Computed values

We ran r²SCAN+D3 on Ge3 Mo5 (P6₃/mcm) and found that its volume is 15.0 Å³/atom. We ran HSEsol on barium ferrite (BaFe₁₂O₁₉) (P6₃/mmc) and found that its spin moment of Fe is 3.97 μB and its spin moment of O is 0.39 μB. Experimentally, it has an ordered moment of 4.27 μB (single crystal, for Fe, 4 K, single-crystal neutron diffraction). We ran hybrid DFT (HSE06) on B1 lanthanum monoselenide and found that its lattice constant a is 6.076 Å. In the lab, it shows a = 6.048 Å (diffraction). We ran BEEF-vdW on cubic GaMo₄S₈ and found that its lattice constant a is 9.859 Å. In experiments on GaMo4S8 (F-43m), a = 9.73 Å (single crystal, X-ray diffraction). We ran DFT (PBEsol) on chalcopyrite copper gallium selenide and found that its lattice constant a is 5.574 Å and its lattice constant c is 11.081 Å. Experimentally, it has a = 5.614 Å. When chalcopyrite silver indium ditelluride is calculated with HSE06+D3, the calculated band gap is 1.12 eV. Measurements on it find a band gap of 0.96 eV. We ran BEEF-vdW on LaRu4P12 (Im-3) and found that its isotropic shear modulus is 98.9 GPa, its isotropic Young's modulus is 245 GPa, its isotropic Poisson's ratio is 0.238, its elastic constant C11 is 282 GPa, its elastic constant C12 is 92.5 GPa and its elastic constant C13 is 92.5 GPa. We ran r²SCAN+D3 on Ag1 Bi1 P2 S6 (P-1) and found that its lattice constant a is 6.396 Å, its lattice constant b is 7.152 Å, its lattice constant c is 9.583 Å, its cell angle α is 92.28 degrees, its cell angle β is 91.16 degrees and its cell angle γ is 94.98 degrees. As measured, it has a = 6.383, b = 7.144, c = 9.537 Å (single crystal, 298 K, single-crystal X-ray diffraction, on the paper's own axes). When orthorhombic perovskite sodium trifluoromanganate is calculated with hybrid DFT (HSE06), the volume is 12.8 Å³/atom. Experimentally, it has a volume of 12.76 Å³/atom (diffraction). When manganese selenophosphate (MnPSe₃) (R-3) is calculated with rev-vdW-DF2, the calculated band gap is 0.77 eV. In experiments on it, the band gap is 2.27 eV (rhombohedral van der Waals layered, optical absorption). We ran vdW-DF2 on schreibersite (triiron phosphide) and found that its magnetic moment is 1.49 μB/atom. As measured, it has a saturation moment per atom of 1.35 μB. When Sc5 Si3 (P6₃/mcm) is calculated with optB88-vdW, the volume is 19.5 Å³/atom.